Computed values

Task: estimate the r2SCAN+D3(BJ) result for ordered Mg0.5Zn0.5Se (R3m, #160).
Answer: CBM effective mass 0.16 m₀

Task: estimate the PBEsol+D3 result for rutile MgF2 (P4_2/mnm, #136) (ε_[001] = +2%, uniaxial).
Answer: calculated bandgap energy 6.61 eV
In the lab, unstrained MgF2 (P42/mnm) shows a band gap of 12.4 eV (reflectance).

Q: What does DFT (PBE) give for B1 NbC (under an applied pressure of 7.5 GPa)?
A: The second-order elastic constant C44 is 173.2 GPa, the Poisson's ratio (Voigt–Reuss–Hill average) is 0.233, the polycrystalline longitudinal sound velocity is 8.858 km/s, the polycrystalline shear wave velocity is 5.226 km/s and the Debye temperature ΘD from the average sound velocity is 775.4 K.
Experimentally, NbC (NaCl type, Fm-3m) at ambient pressure has a Debye temperature of 637 K (298 K, diffraction, X-ray Debye-Waller factors). Experimentally, NbC (cubic, Fm-3m) at ambient pressure has a Poisson's ratio of 0.22 (293 K). Experimentally, NbC (rock salt, Fm-3m) at ambient pressure has a C44 of 150 GPa (single crystal).

Task: estimate the PET-OMat-S (machine-learned potential) result for rock salt SrTe (+3.6% (111) biaxial strain).
Answer: V/N 39.5 Å³ per atom

Task: estimate the PET-OMAD-S (machine-learned potential) result for ordered ZnS0.5Se0.5 (P3m1, #156).
Answer: G_Hill 31.36 GPa, Hill-averaged Young's modulus 81.84 GPa, second-order elastic constant C11 115.4 GPa, second-order elastic constant C12 53.22 GPa, second-order elastic constant C13 39.60 GPa and second-order elastic constant C33 132.7 GPa

Task: estimate the RPBE+SOC result for MgAl (Fd-3m, #227) (cell parameters taken from LiAl).
Answer: density of states N(E) averaged over approximately EF ± 0.2 eV 0.407 states/eV per atom

Q: What does PET-OMAD-S (machine-learned potential) give for Nowotny–Juza LiZnP?
A: The G_Hill is 54.07 GPa, the Hill-averaged Young's modulus is 128.3 GPa, the second-order elastic constant C11 is 130.5 GPa, the second-order elastic constant C12 is 36.93 GPa, the second-order elastic constant C44 is 59.55 GPa and the Poisson's ratio (Voigt–Reuss–Hill average) is 0.186.

Task: estimate the DFT (r2SCAN) result for B2 CuZn (+1% (111) biaxial strain).
Answer: density of states N(E) averaged over approximately EF ± 0.2 eV 0.235 states/eV per atom, avg. Fermi velocity vF 13.42 10⁵ m/s, direction-averaged ωp 9.914 eV, ħω_p,ab 9.901 eV, c-axis unscreened plasma energy 9.940 eV and (ρλ)_avg over directions 7.077 10⁻¹⁶ Ω m²